DFT results

Formula & Symmetry & System & Theory & Remark & Result & observed \\
\hline
cubic barium titanium oxide & - & - & PBEsol & - & highest zone-centre vibration of the computed cell 748.9 cm⁻¹ & - \\
MoP & P-6m2 & - & HSE06 & - & density of states within about 0.2 eV of the Fermi level 0.289 states/eV per atom; mean Fermi velocity 7.853 10⁵ m/s & - \\
MgCu₂SiSe₄ & I4̄2m, #121 & - & MACE-MPA-0 (machine-learned potential) & - & volume 22.6 Å³ per atom & MgCu2SiSe4 (Pmn21): volume = 21.98 Å³/atom (293 K, diffraction) \\
V₄Pd & Fmmm, #69 & - & PBEsol+SOC & - & density of states within about 0.2 eV of the Fermi level 1.210 states/eV per atom & - \\
SbTe₃Se₂ & Pm, #6 & - & r2SCAN & doubtful: the cell and its end members may not have kept one structure & energy of mixing from SbTe5 and SbSe5 in the P2/m structure -36.06 meV/atom & - \\
CaLaRhNi & Amm2, #38 & - & PBEsol & - & lattice constant a 4.082 Å; lattice constant b 3.995 Å; lattice constant c 10.67 Å; density 6.500 g/cm³; mean distance to the nearest neighbour 2.733 Å & - \\
MgLuZn & P6̄2m, #189 & - & PBEsol & - & density of states within about 0.2 eV of the Fermi level 0.655 states/eV per atom & - \\
In₂SnSe₅ & P1, #1 & - & PBEsol & - & lowest optical phonon at the zone centre (negative if imaginary) 32.73 cm⁻¹ & - \\
CdSn₂Se₂Te & P3m1, #156 & biaxially strained by -1.5% in the (0001) plane & PBEsol & - & lowest optical phonon at the zone centre (negative if imaginary) 59.87 cm⁻¹ & - \\
SiC (silicon carbide) & Imm2, #44 & - & PET-OMat-S (machine-learned potential) & - & mean lattice thermal conductivity at 300 K 218.7 W/(m K); mean lattice thermal conductivity at 300 K with a single isotope of each element 236.7 W/(m K) & SiC (phase not stated): thermal conductivity = 4.9 W/(cm K) (approximate) \\
Sr₄ZnAl & P4/mmm, #123 & - & HSE06 & doubtful & density of states within about 0.2 eV of the Fermi level 0.637 states/eV per atom & - \\
double perovskite Ba₂ScSbO₆ & - & biaxially strained by +1.5% in the (001) plane & HSE06+BSE & - & refractive index at 589 nm with excitons 2.155 & - \\
CdZnSeTe & I2₁2₁2₁, #24 & P = 8 GPa & Stillinger-Weber (force field) & - & lowest optical phonon at the zone centre (negative if imaginary) 94.90 cm⁻¹ & - \\
CaZnSiTe₄ & I4̄, #82 & - & AM05 & - & volume 32.2 Å³ per atom & - \\
ScAl₂N₃ & I4̄m2, #119 & - & GAM & doubtful & hole mass (harmonic mean over directions) 1.915 m_e & - \\
ScAlO₃ (scandium aluminate) & R3c, #161 & - & r2SCAN & - & elastic constant C13 98.25 GPa; elastic constant C33 260.2 GPa; elastic constant C44 110.5 GPa; Poisson's ratio (Hill average) 0.261; longitudinal speed of sound in a polycrystal 9.164 km/s; transverse speed of sound in a polycrystal 5.210 km/s & ScAlO3 (perovskite, Pnma): longitudinal speed of sound = 10.08 km/s (isotropic aggregate), transverse speed of sound = 5.72 km/s (isotropic aggregate value) \\
Zn3CuO4 & Pm-3m & - & RPA@r2SCAN & doubtful: the cell and its end members may not have kept one structure & energy of mixing from ZnO and CuO in the Fm-3m structure 13.82 meV/atom & - \\
InTe & R-3m & -1.6% biaxial strain in the (0001) plane & r2SCAN+D3(BJ) & - & energy relative to the unstrained cell 3.989 meV/atom; mean in-plane stress, positive in tension -1.119 GPa & - \\
SrPbBr3Cl & Pmm2 & - & PBEsol & doubtful & hole mass (harmonic mean over directions) 1.188 m_e & - \\
SnGe₇ & P3m1, #156 & - & PET-MAD-S 1.6 (machine-learned potential) & - & volume 24.6 Å³ per atom & - \\
GaScInN₃ & P2/m, #10 & - & PBEsol & - & lowest optical phonon at the zone centre (negative if imaginary) -138.5 cm⁻¹ & - \\
Mg6AgZn & I4/mmm & - & r2SCAN & - & volume 20.1 Å³ per atom & - \\
LuIrCoIn & Imm2, #44 & - & PBEsol & - & density of states within about 0.4 eV of the Fermi level 0.511 states/eV per atom & - \\
wurtzite-derived Mg₂SbN₃ & Cmc2₁, #36 & -2.4% strain applied along the [001] axis & PET-OMat-S (machine-learned potential) & - & energy relative to the unstrained cell 3.544 meV/atom; uniaxial stress, positive in tension -3.245 GPa & - \\